Simulation summary

[GGA-PBE] In3SrNaP4 (P-43m, #215), point defect Pt_Na, 1 in 4: calculated energy separation between the highest filled and lowest empty states = 0.091 eV
[PET-MAD-S 1.6 (machine-learned potential)] AlScIn2As4 (P3m1, #156): V/N = 27.1 Å³ per atom
[r²SCAN] WMo3C4 (Imm2), (100) surface, 4.3 Å film: mean density of states in a window of roughly ±0.2 eV centred on EF = 0.612 states/eV per atom
[r²SCAN] AlIn3O6 (R3, #146), point defect Vac_In^{0} (site 3 of 3), 40-atom cell: net μ_spin per cell = 3 μ_B, largest single-site spin moment (m_max) = 0.465 μ_B
[r²SCAN] Sr2Ca2Sb2O (Imm2), neutral Sr vacancy (10-fold site), 35-atom cell, from the pure elements (remark: doubtful: it includes the strain energy of another functional's geometry): E_f = 4.38 eV
[PBE+D3(BJ)] alpha-TiCl3 (R-3), neutral Ti vacancy, 32-atom cell: average outward relaxation of the first-neighbor shell around the defect = 0.051 angstrom, maximum host-atom displacement Δr_max = 0.226 angstrom
[HSE06@PBE] Bi2OS2 (P4/nmm, #129), sheet, 2 layers: calculated minimum direct band gap = 0.914 eV; vs expt.: bulk Bi2OS2 (tetragonal layered, CeOBiS2 type, P4/nmm): band gap = 0.99 eV (powder, diffuse reflectance)
[GGA-PBE] Si2CGe (Pmn21, #31): a-axis length = 3.341 angstrom, cell parameter along the b axis = 6.399 angstrom, unit-cell edge length c = 5.622 angstrom, ρ_calc = 3.890 g/cm³, average nearest-neighbour interatomic distance = 2.038 angstrom, min. internuclear distance = 1.925 angstrom
[r2SCAN+D3(BJ)] GaInS2 (P-3m1, #164), sheet, 1 layer: average nearest-neighbour interatomic distance = 2.429 angstrom, vertical distance between the top and bottom atoms = 4.901 angstrom, a-axis length = 3.711 angstrom
[MS2] B4N3P (Cm, #8), (010)-oriented surface, 5.4 Å film: calculated minimum direct band gap = 3.029 eV
[GGA-PBE] MoWTaP3 (Cm, #8) (remark: doubtful: it includes the strain energy of another functional's geometry): formation energy per atom = -0.66 eV/atom
[DFT-LDA] CoMnP (Pnma, #62), (010)-oriented surface, 3.4 Å film: calculated energy gap = 0.00 eV